At the GGA-PBEsol level, tetragonal Ag1 Ga1 S4 Zn2 in I-42m, No. 121 shows a static dielectric constant ε_0 of 9.6.

At the r²SCAN+rVV10 level, B31 nickel monosilicide (uniaxial [001] strain of -2%) shows an electronic density of states near the Fermi level (within about 0.2 eV) of 0.231 states/eV per atom, an E_strained − E_unstrained of 2.249 meV atom⁻¹ and a uniaxial stress (+ tensile, − compressive) of -3.196 GPa.

At the DD-RSH-CAM level, GaAl3N4 in Amm2 (+2% uniaxial strain along [100], other dimensions held) shows a theoretical min. direct gap of 5.178 eV. Experiment gives GaAl3N4 (alloy, P63mc) a band gap of 5.2 eV (film, doped, 295 K, photoluminescence).

According to HISS, hexagonal palladium monotelluride (uniaxial [0001] strain of -2.25%) has a frequency of the lowest Γ-point optical mode (negative values denote imaginary frequencies) of 72.62 1/cm.